First-principles data

LDA gives Ag5In2 in Cccm a density of states within about 0.4 eV of the Fermi level of 0.320 states/eV per atom. MS2 gives rock-salt CdSe (-1.5% uniaxial deformation along [001]) a volume of 23 Å³/atom. Experimentally, unstrained CdSe (P63mc) has a volume of 28.05 Å³/atom (diffraction).